Calculated properties

ordered Hf0.5Ti0.5TaSi4 in P2, no. 3, +6.75% shear, axes [001] and [010] by r2SCAN → density of states within about 0.4 eV of the Fermi level 0.254 states/eV per atom, energy relative to the unstrained cell 21.71 meV/atom, shear stress 7.026 GPa
B2 cobalt monosilicide, FM by rVV10 → formation energy -0.3 eV per atom; vs expt.: CoSi (P213): formation enthalpy -100 kJ/mol (298 K)
bcc chromium, ε_biax = -1% in the (001) plane by OFR2 → reflectance at 589 nm 63.90 %, refractive index at 589 nm 4.950, extinction coefficient at 589 nm 4.410, refractive index at 193 nm 0.568, extinction coefficient at 193 nm 2.389; vs expt.: unstrained Cr (Im-3m): refractive index 3.19 (at 633 nm)
calcite-type iron borate in R-3c, no. 167, uniaxial strain ∥ [0001]: +1% by LDA → magnetic moment 0.0 μB per atom
hexagonal cadmium sulfide, ε_biax = -2% in the (10-10) plane by PBEsol → lowest optical phonon at the zone centre (negative if imaginary) 38.13 cm⁻¹
ordered SnZnTe0.5S0.5Se in P3m1, no. 156, at 4 GPa by optPBE-vdW → volume 26 Å³ per atom
CuAl8 in I4/mmm, +2% biaxial strain in the (001) plane by r²SCAN+rVV10 → density of states within about 0.2 eV of the Fermi level 0.315 states/eV per atom, mean in-plane stress, positive in tension 3.662 GPa
silver gallium telluride in I4/mcm, no. 140 by vdW-DF-cx → density of states within about 0.2 eV of the Fermi level 0.198 states/eV per atom
H5 In1 Na2 in P4/mmm, no. 123 by PBEsol (remark: doubtful: the cell is unstable against strain in DFT) → elastic constant C11 37.92 GPa, elastic constant C12 1.00 GPa, elastic constant C13 9.17 GPa, elastic constant C33 76.39 GPa, elastic constant C44 -10.76 GPa
Cd1 N2 Si1 in I-42d, no. 122, biaxially strained by +2.4% in the (001) plane, cell otherwise fixed by r2SCAN → theoretical smallest direct gap 2.467 eV
normal spinel magnesium aluminate, ε_biax = -0.5% in the (110) plane by MACE-MPA-0 (machine-learned potential) → volume 10 Å³ per atom; vs expt.: unstrained MgAl2O4 (Fd-3m): volume 9.42 Å³/atom (diffraction)
C4H5ClN2O4 in P21/c, at 6 GPa by HSE06+D3 → theoretical smallest direct gap 4.851 eV
CrPtGa in P3m1 by PBEsol (remark: doubtful) → magnetic moment 0.2 μB per atom
NbMoGa6 in P4/mmm by OFR2 → density of states within about 0.2 eV of the Fermi level 0.273 states/eV per atom, spin polarisation near the Fermi level 59.07 %, largest spin moment on one atom 0.706 μB
B1 Pd2 in Pnnm, no. 58, uniaxial strain ∥ [010]: -0.8% by PET-OMat-S (machine-learned potential) → volume 13 Å³ per atom; vs expt.: unstrained B1 Pd2 (Pnnm): volume 12.47 Å³/atom (diffraction)
Cu2 La1 O4 Sc1 in P-3m1, no. 164 by SevenNet-l3i5 (machine-learned potential) → volume 16 Å³ per atom
ordered Ta0.5Nb0.5ZrTi2As2 in Amm2, no. 38 by MACE-MPA-0 (machine-learned potential) → bulk modulus 170 GPa
C40 tungsten disilicide, uniaxial strain ∥ [0001]: -1% by r2SCAN → median energy of the optical transitions 3.229 eV, energy relative to the unstrained cell 1.541 meV/atom, uniaxial stress, positive in tension -3.738 GPa
Cl1 H1 Li2 in R-3m, no. 166, ε_biax = +2% in the (0001) plane by HSE06@PBE → theoretical smallest direct gap 5.029 eV
Cd6 S5 Te1 in R3, no. 146, +1% [1-100] uniaxial strain, lateral dimensions fixed by GW (G0W0 from r²SCAN) → theoretical smallest direct gap 1.854 eV
Co4 Cu1 Pd1 in P-6, no. 174, uniaxial strain ∥ [11-20]: -0.8% by r2SCAN → density of states within about 0.2 eV of the Fermi level 0.724 states/eV per atom, spin polarisation near the Fermi level -62.61 %, largest spin moment on one atom 1.950 μB
SnPbGe4Si10 in Amm2, +1.5% biaxial strain in the (010) plane, other dimensions held by PBEsol → energy relative to the unstrained cell 5.630 meV/atom, mean in-plane stress, positive in tension 2.680 GPa
tetragonal CHN by SevenNet-0+D3(BJ) (machine-learned potential) → formation energy 0.2 eV per atom
Zr2W3TiC6 in P4mm, -1% biaxial strain in the (100) plane by vdW-DF → density of states within about 0.4 eV of the Fermi level 0.400 states/eV per atom